Calculated properties

[PBE] CeRh3 (No. 221): ΔEf = -0.61 eV/atom
[r2SCAN] Li3ZnInS4 (No. 31): V/N = 19.1 Å³ per atom
[HSE06] single Nb dopant in HfO2 at a relative chemical potential Δμ(O) of −4.3 eV (remark: Fermi level 2 eV below the conduction edge): formation energy E_f = 0.529 eV
[RPBE] (001)-oriented NdRu2P2 surface (No. 139): H adsorption energy (RPBE) = -0.43 eV, E_ads of CH3 (RPBE) = 0.33 eV, ΔE(*H) − ΔE(*CH3) (GGA-RPBE) = -0.77 eV
[r2SCAN] BaPt2Al2 (I4/mmm): formation energy with respect to competing phases = 27 meV atom⁻¹
[HSE06+D3] PbFCl-type PbIF: V/N = 25.3 Å³ per atom [experiment: volume 26.33 Å³/atom (293 K, diffraction)]
[a fit to the RPA's screening (on r2SCAN's bands)] BiSbBr6 (No. 146): inverse range of the dielectric screening = 1.13 Å⁻¹
[HSE06] CaPo (F-43m): computed electronic band gap = 2.97 eV